First-principles data

crystal, space group, case, experimental value, functional, remark, result
Li2WO4, #227, -1.2% (001) biaxial strain, -, revPBE, -, calculated smallest direct gap 4.660 eV
Fe3Pt6Ni2Ag, C2/m, +2.4% biaxial strain in the (010) plane, -, GGA-PBE, -, lattice constant a 9.552 Å; lattice constant b 5.443 Å; lattice constant c 6.818 Å; density 14.66 g/cm³; mean distance to the nearest neighbour 2.683 Å; shortest distance from Ni to its first shell of neighbours 2.698 Å
tetragonal ZrO2, -, at 6 gigapascals, "ZrO2 (tetragonal, P42/nmc) at ambient pressure: static permittivity = 26 (ceramic, 298 K, at 100 kHz)", r²SCAN, -, static permittivity 39.4
ZnAl2O4 spinel, -, uniaxial [111] strain of +2.25%, -, GGA-PBEsol, -, "energy relative to the unstrained cell 4.883 meV/atom; uniaxial stress, positive in tension 7.553 GPa"
L10 AuAg, #123, -, -, GGA-PBEsol, -, volume 16.9 Å³/atom
Cr, Im-3m, -, bulk modulus = 160.3 GPa (293 K), MEAM (force field), -, bulk modulus 191 GPa
Ti3MoSi3Ge, #6, -2% (001) biaxial strain, -, PET-MAD-S 1.6 (machine-learned potential), -, volume 14.8 Å³/atom
Sr2CuO2Br2, #139, -2.4% (100) biaxial strain, unstrained Sr2CuO2Br2 (I4/mmm): volume = 19.50 Å³/atom (diffraction), PBE+D3(BJ), -, volume 18.9 Å³/atom
MgHgCu3S5, #160, -, -, PET-OMat-S (machine-learned potential), -, volume 20.2 Å³/atom
MnFePt4Al2, R-3m, -, -, GGA-PBE, doubtful: it includes the strain energy of another functional's geometry, energy of formation -0.65 eV/atom
HfGeSi2O8, #25, -, -, rVV10, -, calculated smallest direct gap 2.640 eV
InGaAsBi, #25, -, -, WC, doubtful, density of states within about 0.2 eV of the Fermi level 0.073 states/eV per atom